First-principles data

- Mo4SSe4Te3 in Cm, monoclinic, neutral Mo on the Te site (site 1 of 3), 24-site supercell, all Δμ = 0 relative to the elemental phases: MACE-MPA-0 (machine-learned potential) (remark: doubtful: it includes the strain energy of another functional's geometry) formation energy 2.9 eV
- SrMoN3 in P1, triclinic, Ta substitutional on Mo (site 1 of 2), substituted fraction x = 1/6: AM05 (remark: doubtful) calculated widest gap near the Fermi level 0.429 eV
- (010) WCoPt surface in Imm2, orthorhombic, 9.2 Å thick: mBEEF work function 4.8 eV
- WCo2Ni, (100) thin film, ~9 Å thick ({110} of the parent tetragonal lattice), outermost Co replaced by Ir: GAM work function 4.9 eV
- zinc germanium dinitride in R3m, rhombohedral, neutral Ge on the Zn site, cell size N_atoms = 28: r2SCAN calculated gap between filled and empty levels 0.000 eV
- WRh3 in P63/mmc, hexagonal, Ni substitutional on W, substituted fraction x = 1/6: optB86b-vdW density of states within about 0.4 eV of the Fermi level 0.944 states/eV per atom, net spin moment of the cell 0.011 μB, largest spin moment on one atom 0.006 μB
- Mg3VO4 in Pm-3m: HSE06 calculated widest gap near the Fermi level 2.871 eV, calculated gap between filled and empty levels 2.871 eV, largest spin moment on one atom 2.606 μB
- V3Ni5 in Pbam, orthorhombic, Zr substitutional on vanadium (next to 8 Ni and 4 V), substituted fraction x = 1/12: r2SCAN density of states within about 0.4 eV of the Fermi level 1.018 states/eV per atom
- (110) RhCu8 surface in I4/mmm, tetragonal, 21.5 Å thick: r2SCAN density of states within about 0.2 eV of the Fermi level 0.433 states/eV per atom
- α-Ti in P63/mmc: SevenNet-l3i5 (machine-learned potential) volume 17 Å³ per atom; vs measured: volume 17.64 Å³/atom (diffraction)
- MnCu6Ga in Amm2, orthorhombic, Co substitutional on Cu (site 2 of 4), substituted fraction x = 1/24: r2SCAN lattice constant a 4.235 Å, lattice constant b 5.138 Å, lattice constant c 8.966 Å, mean distance from the doped site to its 12 nearest neighbours 2.569 Å, change in volume per atom -0.336 %
- V2Pd in Fd-3m, cubic, neutral Pd-site vacancy, 24-atom simulation cell, V-rich chemical potentials: r2SCAN formation energy 3.8 eV
- chalcopyrite cadmium germanium diarsenide: HSE06 calculated widest gap near the Fermi level 0.614 eV, calculated gap between filled and empty levels 0.614 eV; vs measured: band gap 0.53 eV (chalcopyrite, 298 K)
- Rb2BaCd2Se3S in Cm, monoclinic: HSE06 calculated band gap 2.3 eV
- LiBaOH in P4/nmm, tetragonal, neutral H-site vacancy, cell size N_atoms = 32: N12 net spin moment of the cell 1 μB, largest spin moment on one atom 0.016 μB
- Cd2Zn4S5Se in Cm, monoclinic: rev-vdW-DF2 calculated widest gap near the Fermi level 1.096 eV, calculated gap between filled and empty levels 1.096 eV
- LuSbI6 in C2, sheet, 2 layers: r2SCAN+D3(BJ) calculated smallest direct gap 2.868 eV
- ordered In0.75Al0.25As in Cm, monoclinic, Ti substitutional on Al (site 2 of 2), substituted fraction x = 1/6: r2SCAN+rVV10 net spin moment of the cell 1 μB, largest spin moment on one atom 0.869 μB
- GeSb2Se2Te2 in Cm, monoclinic, Bi substitutional on Te (next to 3 Ge and 3 Sb), substituted fraction x = 1/12: r2SCAN+rVV10 lattice constant a 7.114 Å, lattice constant b 4.125 Å, lattice constant c 27.16 Å, mean distance from the doped site to its 6 nearest neighbours 3.098 Å, change in volume per atom -0.490 %
- BaIn2Te4 in I422, (100) surface, 16.9 Å film: LDA electron affinity 4.5 eV
- B2 IrAl, Mo substitutional on Al, substituted fraction x = 1/16: HSE06 substitution energy 3.9 eV
- Pt6PdSn in P4/mmm, neutral Pd vacancy, 32-atom cell, from the pure elements: rev-vdW-DF2 (remark: doubtful: it includes the strain energy of another functional's geometry) formation energy 0.8 eV
- (100) Ru2AlP surface in Cmcm, orthorhombic, 4.6 Å thick: PBEsol surface energy 2.5 J/m²
- NaAg3TiTe4 in P-43m, cubic, Mg substitutional on Ag, substituted fraction x = 1/12: PBEsol net spin moment of the cell 1 μB, largest spin moment on one atom 0.435 μB